DFT results

| Compound | Space group | Case | Theory | Remark | Mean atomic volume [Å³ per atom] | observed |
|---|---|---|---|---|---|---|
| orthorhombic NbHf$_3$C$_4$ | #65 | - | SOGGA | - | 11.8 | - |
| orthorhombic Ag$_4$CaP$_2$ | #65 | at p = 2.5 GPa | LDA | - | 16.8 | - |
| cubic AgPd$_2$Mg | #225 | - | r2SCAN+D3(BJ)-ATM | - | 15.7 | - |
| rhombohedral ZnAuSr$_2$ | #160 | - | r2SCAN+SOC | - | 34.7 | - |
| orthorhombic Si$_4$C$_3$Ge | #25 | at p = 6 GPa | HSE06 | doubtful: the cell isn't fully relaxed | 11.8 | - |
| trigonal MoZrSe$_3$Te | #156 | at p = 4 GPa | r2SCAN+rVV10 | - | 22.1 | - |
| rhombohedral ZnHg$_4$Se$_2$Te$_3$ | #160 | - | rev-vdW-DF2 | - | 32.9 | - |
| tetragonal Co$_2$GaV | #123 | - | r2SCAN | - | 11.8 | Co2GaV (Fm-3m): volume 12.08 Å³/atom (diffraction) |
| Hg3ZnS4 | Amm2 | at 2 GPa | HISS | - | 23.2 | - |
| TiW3 | Immm | - | r2SCAN | - | 15.8 | - |
| HfV2Ga4 | I4/mmm | - | HSE03+SOC | - | 15.2 | - |
| Rb3YCl6 | R-3 | - | r2SCAN+rVV10 | - | 34.2 | - |
| tetragonal NbLaS$_4$ | #88 | - | optB88-vdW | - | 25.1 | - |
| orthorhombic RuV$_3$ | #71 | - | SevenNet-l3i5 (machine-learned potential) | - | 13.6 | - |
| Au4AgIn | C2/m | -0.8% uniaxial strain along [001] | HSE06 | - | 18.1 | - |
| Ag2CuAl6 | P-3m1 | - | rVV10 | - | 18.3 | - |